[HSEsol] triclinic Cl₅Ga₂TeTl [P-1]: formation energy from the elements = -1.09 eV atom⁻¹
[r²SCAN+rVV10] triclinic Na₃Ni₁₀O₂₀ [P-1] (remark: the magnetic order is undecided): total magnetic moment per atom = 0.03 μ_B/atom
[r²SCAN+U] Ba4Cr2WMoO12 [R-3m]: calculated lowest direct bandgap = 1.17 eV
[r2SCAN] trigonal FrMo₃O₈ [P-3m1]: atomic volume = 20.2 Å³/atom
[r²SCAN+rVV10] 1T-TaTe₂ [P-3m1]: atomic volume = 27.3 Å³/atom [measured: TaTe2 (C2/m): volume = 26.32 Å³/atom (diffraction)]
[r2SCAN] Lu5Si3B [P63/mcm]: atomic volume = 20.2 Å³/atom
[HSE06] tetragonal CdF₃Tl [P4mm]: calculated bandgap energy = 5.21 eV
[r2SCAN] CoNi5Ir [Cm]: max. atomic moment = 2.06 μ_B, saturation magnetic polarisation J_s = 0.97 T, unsigned degree of spin polarisation at E_F = 70 %, ferromagnetic stabilization energy relative to the lowest competing magnetic order = 43 meV per magnetic atom
[r2SCAN] cubic GeMn₃Pt [P2₁3]: formation energy from the elements = -0.35 eV atom⁻¹
[r2SCAN] orthorhombic C₄Sc₃Si [Immm], non-spin-polarized: formation energy from the elements = -0.47 eV atom⁻¹
[r²SCAN+rVV10] orthorhombic I₆InRbSn [Imma]: calculated bandgap energy = 0.99 eV
[r²SCAN+rVV10] tetragonal BaKLi₄Sb₃ [P4/mmm]: atomic volume = 25.3 Å³/atom
[r²SCAN+U+rVV10] orthorhombic Br₂Mn [Cmcm]: total magnetic moment per atom = 0.00 μ_B/atom
[LAK] NaLi5P2 [R-3m]: atomic volume = 13.9 Å³/atom
[r2SCAN] tetragonal PbTh [P4/mmm]: density ρ = 12.12 g cm⁻³, E_coh = 4.77 eV atom⁻¹, density of states at the Fermi energy = 0.533 per eV per atom [measured: PbTh (tetragonal, related to α-ThSi2, I41/amd): density = 12.51 g/cm³ (X-ray density, X-ray powder diffraction)]
[r2SCAN] orthorhombic B₄MnTh [Pbam]: total magnetic moment per atom = 0.00 μ_B/atom